With rev-vdW-DF2, we obtain for MoTe₄W in Pmmn a ΔE_f of -0.2 eV/atom.
With r2SCAN+D3(BJ), we obtain for a 2D form of GaInSeTe in R3m (1-layer slab) (remark: doubtful) an electron effective mass m* of 0.17 m0.
Calculations on the N₂ScY(100) surface in P4/nmm (8.4 Å thick film) with HSE06 yield a theoretical E_g of 0.8 eV.
Calculations on the fcc titanium(001) surface (14.2 Å thick film) with PBE yield a theoretical E_g of 0.0 eV. Experimentally, bulk Ti (P63/mmc) has a band gap of 0 eV (a metal, no gap).
With PBE+D3(BJ), we obtain for Sb substituting for Te in trigonal Te in P3121 (1 in 27) a ΔE_sub of 0.0 eV.
With CHGNet 0.3.0 (machine-learned potential), we obtain for NbO₈Ta₂W in Pmmm (remark: doubtful: it relaxed to a cell whose proportions differ from the given one's by over 8%) a highest zone-center phonon frequency of the computed cell of 507.6 cm^-1.
Calculations on Cl substituting for S in 1T-HfS2 in P-3m1 (under -3% of biaxial strain in the (0001) plane, 1 in 18) with PBE yield a theoretical largest gap near E_F of 0.764 eV and a theoretical energy gap between occupied and unoccupied states of 0.000 eV. When undoped HfS2 (P-3m1) is measured, the band gap is 1.96 eV (indirect).
With PBE, we obtain for a neutral Li interstitial in FeAl2O4 in Fd-3m (28-atom cell, from the pure elements) (remark: doubtful: it includes the strain energy of another functional's geometry) a defect formation enthalpy ΔH_f of 1.5 eV.